TlH₃As₄O₁₂ (P1) | r2SCAN | shear modulus: 16.8 GPa | Young's modulus: 42.7 GPa | Poisson ratio: 0.27 | density: 4.61 g/cm³ | hydrostatic bulk modulus: 25.1 GPa | universal anisotropy index: 3.5
CuInTiTe3 (P21/m) | r2SCAN+rVV10 | interband ε2 (0.5 eV): 13 | interband ε2 (0.75 eV): 16 | interband ε2 (1 eV): 12 | interband ε2 (1.25 eV): 14 | interband ε2 (1.5 eV): 18 | interband ε2 (2 eV): 20
Sn₂CoF₁₁ (Ibam) | r2SCAN+U | electron density of states mass: 29 m_e | effective density of conduction states at 300 K: 3.9e+21 per cm³ | distance to the next conduction band of its spin: 0.90 eV | hole mass: 11 m_e | hole density of states mass: 7.7 m_e | effective density of valence states at 300 K: 5.3e+20 per cm³
ZnPt₃Sr₃ (Cmcm) | r2SCAN | mean Bader basin volume (Sr): 19.8 Å³ | mean Bader basin volume (Pt): 31.0 Å³ | mean Bader basin volume (Zn): 19.3 Å³
SnHg₃Te₂F₆ (P-3m1) | r2SCAN+rVV10 shifted to the HSE06 gap | refractive index at 589 nm (across c): 2.53 | refractive index at 589 nm (along c): 2.41
Sn₂Au₉Ca₃ (Immm) | r2SCAN | states at the Fermi level: 0.34 per eV per atom
Y2Ta3Si4 (P21/c) | r2SCAN | colour CIELAB (L*): 74 | colour CIELAB (a*): 2 | colour CIELAB (b*): 2 | colour CIELAB (C*): 2
Zn₄Ag₄Ca₃ (C2/m) | r2SCAN | unscreened plasma energy of free electrons: 5.17 eV | least unscreened plasma energy over polarisations: 4.72 eV | lowest plasmon: 9.10 eV | plasmonic quality −ε1/ε2 at 633 nm: 1.9 | sunlight absorbed by an opaque piece: 20 % | daylight through a 10 nm film: 40 %
AgSi₂BO₆ (C2/c) | r2SCAN | electron mass (at 5° from the normal to the ab plane): 0.51 m_e | electron mass (along b): 0.67 m_e | electron mass (at 5° from a): 0.72 m_e
tetragonal sodium niobium oxide (P4/mbm) | r2SCAN | volume: 11.9 Å³ per atom [observed: NaNbO3 (Pbcm): volume = 11.92 Å³/atom (diffraction)]
Ga₁₂NbMg₆ (R-3) | r2SCAN | volume: 17.8 Å³ per atom
SnInF₃ (Cmcm) | r2SCAN+rVV10 | energy above hull: 106 meV/atom | cohesive energy: 3.92 eV/atom | density: 5.22 g/cm³ | formation energy with spin-orbit coupling: -2.157 eV/atom
SrNi2Si2 (Fddd) | r2SCAN | field gradient Vzz (Sr): -2.98 ×10²¹ V/m² | field gradient's asymmetry (Sr): 0.98 | quadrupole coupling size (Sr): 22.0 MHz | highest NQR line (Sr): 3.36 MHz | field gradient Vzz (Ni): 0.77 ×10²¹ V/m² | field gradient's asymmetry (Ni): 0.21
C₈H₇BaNO₅ (P-1) | r2SCAN+rVV10 | bulk over shear modulus: 2.64 | longitudinal sound speed: 4.28 km/s | transverse sound speed: 2.15 km/s | mean sound speed: 2.41 km/s | Debye temperature: 332 K | minimum lattice thermal conductivity: 1.0 W/(m K)
RbLaS₂O₈ (P2/c) | r2SCAN+SOC | r2SCAN gap with the coupling: 5.37 eV
La₂Ge₂Si (C2/m) | r2SCAN (remark: metallic, and in good metals electrons carry most of the heat) | bulk over shear modulus: 1.94 | longitudinal sound speed: 4.41 km/s | transverse sound speed: 2.44 km/s | mean sound speed: 2.72 km/s | Debye temperature: 277 K | minimum lattice thermal conductivity: 0.61 W/(m K)
SrNi2Si2N (I4/mmm) | r2SCAN | elastic constant (C11): 176 GPa | elastic constant (C12): 88.1 GPa | elastic constant (C13): 108 GPa | elastic constant (C33): 297 GPa | elastic constant (C44): 68.8 GPa | elastic constant (C66): 63.1 GPa
YbNiIn4 (Cmcm) | r2SCAN | electrons per atom (filled shells, Yb 5d): 1.9 | band centre from the Fermi level (filled shells, Yb 5d): -3.19 eV | electrons per atom (filled shells, Yb 4f): 13.8 | band centre from the Fermi level (filled shells, Yb 4f): -0.35 eV | electrons per atom (filled shells, Ni 3d): 8.9 | band centre from the Fermi level (filled shells, Ni 3d): -1.79 eV
pyrochlore neodymium iridate | r2SCAN | mean Bader basin volume (Nd): 15.7 Å³ | mean Bader basin volume (Ir): 12.9 Å³ | mean Bader basin volume (O): 11.9 Å³
Ag₂Sc₂C (R-3m) | r2SCAN | nearest neighbours (Sc–C): 2.27 Å | nearest neighbours (Ag–Ag): 2.84 Å
Sr2PdGa4Ge3 (P-4m2) | r2SCAN | states at the Fermi level: 0.29 per eV per atom
Rh₂YCa (P4/mmm) | r2SCAN | interband ε2 (3 eV): 7.9 | interband ε2 (5 eV): 8.0
Ga₄NiCa (Cmcm) | r2SCAN | mean Bader charge (Ca): 1.33 e | mean Bader charge (Ni): -0.72 e | mean Bader charge (Ga): -0.15 e
Co₅MgY₁₂ (Immm) | r2SCAN | energy of formation: -0.07 eV per atom